DFT results

Formula	Space group	Case	Functional	Remark	Formation energy [eV per atom]	experiment
iridium cobalt silicide IrCo7Si4	Pmm2	-	PET-OMat-S (machine-learned potential)	-	-0.38	-
Mo4S7Se	Cm	-	vdW-DF-cx	doubtful: it includes the strain energy of another functional's geometry	-1.01	-
GeSe2	Pa-3	-	rev-vdW-DF2	-	-0.10	GeSe2 (P21/c): formation enthalpy -102 kJ/mol (by combustion calorimetry in fluorine)
indium aluminum oxide InAlO3	Cm	-	r2SCAN	-	-2.44	-
TaSe4	P4/mcc	-	PET-OMat-S (machine-learned potential)	-	-0.52	-
SeTeTi	-	2D sheet	PET-MAD-S 1.6 (machine-learned potential)	-	-1.05	-
Al4SSe3	P3m1	-	LDA	doubtful: it includes the strain energy of another functional's geometry	-0.77	-
AlGaNSb	R3m	-	PBEsol	-	0.03	-
CoNi3Si4	R3	-	PBEsol	-	-0.53	-
tin beryllium sulfide SnBeS2	P4mm	-	vdW-DF-cx	-	-0.38	-
La-Mn-Ga compound La2MnGa3	P6_3/mmc	-	PBE	-	-0.45	-
tin zinc oxide SnZnO2	P4mm	-	r2SCAN+D3(BJ)	-	-1.30	-
Cu-In compound CuIn	Pm-3m	-	r2SCAN+D3(BJ)	doubtful: it includes the strain energy of another functional's geometry	0.16	-
TiSSe	-	sheet	rSCAN	doubtful: it includes the strain energy of another functional's geometry	-1.39	-
ClGa2N	P3m1	-	LDA	doubtful: it includes the strain energy of another functional's geometry	-0.55	-
CuZn2O3	P3m1	-	r2SCAN	-	-1.26	-